Simulation summary

[revTPSS] 1T-titanium ditelluride [P-3m1]: calculated bandgap = 0.0 eV; vs lab value: band gap 0 eV (metallic, no gap)
[vdW-DF-cx] Bi2Mo2O9 [P21/c]: calculated bandgap = 2.6 eV; vs lab value: optical gap 2.7 eV (direct transition assumed, diffuse reflectance Tauc plot)
[r2SCAN0] uranium dioxide (UO2) [Fm-3m]: calculated bandgap = 3.8 eV; vs lab value: band gap 2.3 eV
[DFT-PBE] Tm2CdS4 [Fd-3m] (remark: 4f levels left out): calculated bandgap = 1.2 eV; vs lab value: band gap 2.4 eV (spinel)